First-principles data

tetragonal ordered Cd0.25Zn0.75Se [I-42m] by PET-MAD-S 1.6 (machine-learned potential) → second-order elastic constant C44 34.47 GPa, Poisson's ratio νH in the Hill approximation 0.307, polycrystalline P-wave velocity 4.117 km/s, polycrystalline transverse sound velocity 2.173 km/s, θD from elastic constants 250.3 K
CsRbHg2SbP [P-3m1] by GGA-PBEsol → second-order elastic constant C44 11.13 GPa, Poisson's ratio νH in the Hill approximation 0.254, polycrystalline P-wave velocity 2.751 km/s, polycrystalline transverse sound velocity 1.579 km/s, θD from elastic constants 160.7 K
trigonal Ni2PdIn2 [P3m1] by MACE-MPA-0 (machine-learned potential) → second-order elastic constant C44 33.34 GPa, Poisson's ratio νH in the Hill approximation 0.351, polycrystalline P-wave velocity 4.088 km/s, polycrystalline transverse sound velocity 1.960 km/s, θD from elastic constants 255.0 K
tetragonal TiMnCo6 [P4/mmm] by MACE-MPA-0 (machine-learned potential) → second-order elastic constant C44 129.3 GPa, Poisson's ratio νH in the Hill approximation 0.283, polycrystalline P-wave velocity 5.559 km/s, polycrystalline transverse sound velocity 3.056 km/s, θD from elastic constants 449.2 K
tetragonal FeCo15Ni4 [P4/mmm] by PET-OMat-S (machine-learned potential) → second-order elastic constant C44 132.8 GPa, Poisson's ratio νH in the Hill approximation 0.284, polycrystalline P-wave velocity 5.790 km/s, polycrystalline transverse sound velocity 3.181 km/s, θD from elastic constants 476.4 K
tetragonal Y4HfN5 [I4/m] by PET-MAD-S 1.6 (machine-learned potential) → second-order elastic constant C44 130.4 GPa, Poisson's ratio νH in the Hill approximation 0.183, polycrystalline P-wave velocity 6.927 km/s, polycrystalline transverse sound velocity 4.314 km/s, θD from elastic constants 586.8 K
tetragonal BiScOS2 [P4/nmm] by MACE-MPA-0 (machine-learned potential) → second-order elastic constant C44 13.60 GPa, Poisson's ratio νH in the Hill approximation 0.335, polycrystalline P-wave velocity 4.342 km/s, polycrystalline transverse sound velocity 2.161 km/s, θD from elastic constants 267.2 K
L12 NbAl3 by r²SCAN → second-order elastic constant C44 105.9 GPa, Poisson's ratio νH in the Hill approximation 0.257, polycrystalline P-wave velocity 7.192 km/s, polycrystalline transverse sound velocity 4.113 km/s, θD from elastic constants 543.3 K
Ti2GaAl3 [R-3m], on the lattice of Hf2GaAl3 by GGA-PBEsol → second-order elastic constant C44 74.28 GPa, Poisson's ratio νH in the Hill approximation 0.158, polycrystalline P-wave velocity 6.710 km/s, polycrystalline transverse sound velocity 4.276 km/s, θD from elastic constants 547.4 K
tetragonal CsK2AsO4 [I-42m] by MACE-MPA-0 (machine-learned potential) → second-order elastic constant C44 11.79 GPa, Poisson's ratio νH in the Hill approximation 0.358, polycrystalline P-wave velocity 3.604 km/s, polycrystalline transverse sound velocity 1.695 km/s, θD from elastic constants 204.8 K
TiTa2VC4 [R3m] by PET-OMAD-S (machine-learned potential) → second-order elastic constant C44 204.2 GPa, Poisson's ratio νH in the Hill approximation 0.248, polycrystalline P-wave velocity 7.034 km/s, polycrystalline transverse sound velocity 4.074 km/s, θD from elastic constants 622.0 K
Pt2Cu3Al2 [R3m] by PET-OMAD-S (machine-learned potential) → second-order elastic constant C44 53.51 GPa, Poisson's ratio νH in the Hill approximation 0.328, polycrystalline P-wave velocity 4.669 km/s, polycrystalline transverse sound velocity 2.365 km/s, θD from elastic constants 331.4 K
AuCu3-type LaSn3 by GGA-PBEsol → second-order elastic constant C44 41.32 GPa, Poisson's ratio νH in the Hill approximation 0.282, polycrystalline P-wave velocity 3.699 km/s, polycrystalline transverse sound velocity 2.037 km/s, θD from elastic constants 226.6 K; vs observed: C44 33.5 GPa (295 K, inelastic neutron scattering), Debye temperature 205 K (calorimetric, experimental value quoted from Bucher et al.)
tetragonal PbAgTeF [P4/nmm] by SevenNet-l3i5 (machine-learned potential) → second-order elastic constant C44 0.36 GPa, Poisson's ratio νH in the Hill approximation 0.449, polycrystalline P-wave velocity 2.437 km/s, polycrystalline transverse sound velocity 0.740 km/s, θD from elastic constants 87.59 K
cubic ZrCo5 [F-43m] by r²SCAN → second-order elastic constant C44 92.55 GPa, maximum local spin moment 1.885 μB, Poisson's ratio νH in the Hill approximation 0.345, polycrystalline P-wave velocity 5.540 km/s, polycrystalline transverse sound velocity 2.696 km/s, θD from elastic constants 387.2 K
cubic RbKZnTe [F-43m] by r²SCAN → second-order elastic constant C44 11.05 GPa, Poisson's ratio νH in the Hill approximation 0.258, polycrystalline P-wave velocity 2.742 km/s, polycrystalline transverse sound velocity 1.566 km/s, θD from elastic constants 154.9 K
Cs2AgCoCl6 [P-3m1], on the lattice of Rb2AgCoCl6 by PET-OMat-S (machine-learned potential) → second-order elastic constant C44 0.34 GPa, Poisson's ratio νH in the Hill approximation 0.372
YOs2GeP [I4mm] by MACE-MPA-0 (machine-learned potential) → second-order elastic constant C44 49.86 GPa, Poisson's ratio νH in the Hill approximation 0.313, polycrystalline P-wave velocity 4.698 km/s, polycrystalline transverse sound velocity 2.449 km/s, θD from elastic constants 318.0 K
tetragonal Ni5CuAl4 [P4/mmm] by PET-OMat-S (machine-learned potential) → second-order elastic constant C44 116.6 GPa, Poisson's ratio νH in the Hill approximation 0.343
tetragonal LaZnGa2Al4 [P4/mmm] by MACE-MPA-0 (machine-learned potential) → second-order elastic constant C44 46.74 GPa, Poisson's ratio νH in the Hill approximation 0.269, polycrystalline P-wave velocity 4.956 km/s, polycrystalline transverse sound velocity 2.787 km/s, θD from elastic constants 344.5 K
trigonal Hg3Cd5S7Se [P3m1] by PET-MAD-S 1.6 (machine-learned potential) → second-order elastic constant C44 11.52 GPa, Poisson's ratio νH in the Hill approximation 0.387, polycrystalline P-wave velocity 3.589 km/s, polycrystalline transverse sound velocity 1.541 km/s, θD from elastic constants 174.9 K
trigonal BeZn2SeTe2 [P3m1] by PET-OMAD-S (machine-learned potential) → second-order elastic constant C44 24.41 GPa, Poisson's ratio νH in the Hill approximation 0.280, polycrystalline P-wave velocity 4.139 km/s, polycrystalline transverse sound velocity 2.287 km/s, θD from elastic constants 262.6 K
Co7Pd [P-6m2] by MEAM (force field) → second-order elastic constant C44 76.40 GPa, Poisson's ratio νH in the Hill approximation 0.318, polycrystalline P-wave velocity 6.417 km/s, polycrystalline transverse sound velocity 3.319 km/s, θD from elastic constants 485.6 K
rhombohedral LaCuF6 [R-3m] by SevenNet-l3i5+D3(BJ) (machine-learned potential) → second-order elastic constant C44 17.83 GPa, Poisson's ratio νH in the Hill approximation 0.453